{"compound": "orthorhombic CoB", "space_group": "Pnma", "method": "r2SCAN+D4", "calculated energy band gap [eV]": 0.0, "experiment": "band gap = 0 eV (a metal, no gap)"}
{"compound": "monoclinic Ba2V2Te2O11", "space_group": "P21/m", "system": "at the r²SCAN equilibrium geometry", "method": "r2SCAN0", "calculated energy band gap [eV]": 5.6}
{"compound": "rocksalt MnO", "method": "B3LYP", "calculated energy band gap [eV]": 3.3, "experiment": "band gap = 3.6 eV (manganosite)"}
{"compound": "inverse spinel Fe2TiO4", "space_group": "Imma", "method": "HSE06 hybrid DFT", "calculated energy band gap [eV]": 1.3, "experiment": "Fe2TiO4 (Fd-3m): band gap = 2.12 eV"}
{"compound": "triclinic K2B4O7", "space_group": "P-1", "method": "HSE06 hybrid DFT", "calculated energy band gap [eV]": 6.5}
{"compound": "gamma-InSe", "space_group": "R3m", "method": "HSEsol", "calculated energy band gap [eV]": 1.2, "experiment": "band gap = 1.29 eV (γ)"}
{"compound": "K2Mo2O7", "space_group": "P-1", "method": "HSEsol", "calculated energy band gap [eV]": 5.0}
{"compound": "cubic K2Hg(CN)4", "space_group": "Fd-3m", "method": "HSE06, corrected for spin-orbit coupling", "calculated energy band gap [eV]": 7.5}
{"compound": "chalcopyrite AgAlSe2", "space_group": "I-42d", "method": "GGA-PBEsol", "calculated energy band gap [eV]": 1.1, "experiment": "band gap = 2.55 eV (chalcopyrite)"}
{"compound": "cubic Dy2O3", "system": "at the r²SCAN equilibrium geometry", "method": "PBE0", "remark": "4f levels left out", "calculated energy band gap [eV]": 6.2, "experiment": "band gap = 4.8 eV"}
{"compound": "orthorhombic Rb2CuVS4", "space_group": "Fddd", "system": "lattice parameters and atomic positions from r2SCAN+rVV10", "method": "evGW0", "calculated energy band gap [eV]": 2.9}
{"compound": "orthorhombic SiSe2", "method": "r2SCAN+D4", "calculated energy band gap [eV]": 2.1, "experiment": "SiSe2 (phase not stated): band gap = 2.4 eV"}
{"compound": "tetragonal K2Ce(PO4)2", "space_group": "I41/amd", "method": "BEEF-vdW", "calculated energy band gap [eV]": 1.2, "experiment": "K2Ce(PO4)2 (P21/c): band gap = 2.46 eV (optical absorption)"}
{"compound": "orthorhombic BaLa2In2Se7", "space_group": "Pbam", "method": "r2SCANh", "calculated energy band gap [eV]": 1.7}
{"compound": "rutile NiF2", "space_group": "P42/mnm", "method": "PBE0", "calculated energy band gap [eV]": 6.8, "experiment": "band gap = 9.0 eV"}
{"compound": "CdI2-type ZrSe2", "method": "r2SCANh", "calculated energy band gap [eV]": 1.3, "experiment": "optical gap = 1.2 eV (C6 (CdI2 type), 298 K)"}
{"compound": "gamma-Si3N4", "system": "at the r²SCAN equilibrium geometry", "method": "an optimally tuned hybrid", "calculated energy band gap [eV]": 5.4, "experiment": "band gap = 4.8 eV (c (cubic))"}
{"compound": "K2EuGeSe5", "space_group": "P21/c", "system": "on the r2SCAN+rVV10 structure", "method": "HSE06 hybrid DFT", "calculated energy band gap [eV]": 1.7, "experiment": "band gap = 1.84 eV (monoclinic)"}
{"compound": "orthorhombic EuGa2Se4", "space_group": "Fddd", "method": "B3LYP", "calculated energy band gap [eV]": 2.6}
{"compound": "rocksalt NaBr", "space_group": "Fm-3m", "method": "OFR2", "calculated energy band gap [eV]": 4.6, "experiment": "band gap = 7.4 eV"}
{"compound": "HgTe", "space_group": "F-43m", "method": "r2SCAN+D4", "calculated energy band gap [eV]": 0.0, "experiment": "band gap = 0.0 eV (300 K)"}
{"compound": "LiNiPO4", "space_group": "Pnma", "method": "HSEsol", "calculated energy band gap [eV]": 5.4, "experiment": "optical gap = 5.1 eV (powder, main absorption edge in diffuse reflectance)"}
{"compound": "AlAs", "system": "at the r²SCAN equilibrium geometry", "method": "mBJ", "calculated energy band gap [eV]": 2.2, "experiment": "band gap = 2.23 eV (4 K)"}
{"compound": "pyrite-type RuO2", "method": "vdW-DF2", "calculated energy band gap [eV]": 0.0, "experiment": "RuO2 (phase not stated): band gap = 0 eV (metallic, no gap)"}